Computed values

Ti2Fe3Al intermetallic (space group P4/mmm)
functional: PBEsol+SOC
calculated band gap: 0.00 eV

Ga2BiSbO8 (space group Immm), on the lattice of In2BiSbO8
functional: r2SCAN
calculated band gap: 0.00 eV

ZrIrSi (zirconium iridium silicide) (space group Pnma)
functional: HISS
calculated band gap: 0.00 eV
measured: band gap 0 eV (a metal, no gap)

Ca3YNP2 (space group Immm)
functional: QSGW
calculated band gap: 1.87 eV

Mg6MnO8 (magnesium manganese oxide) (space group Fm-3m), -0.5% uniaxial strain along [001]
functional: HSE06
calculated band gap: 4.17 eV

ordered In0.5Ga0.5As0.5Sb0.5 (space group P4/mmm), at 1.5 GPa
functional: LDA
calculated band gap: 0.00 eV

ZrSn2 (space group P6422)
functional: vdW-DF2
calculated band gap: 0.00 eV

Mn2RuAuSb2 (manganese ruthenium gold antimonide) (space group P-4m2), +3% uniaxial strain along [110]
functional: PBEsol+DMFT
calculated band gap: 0.00 eV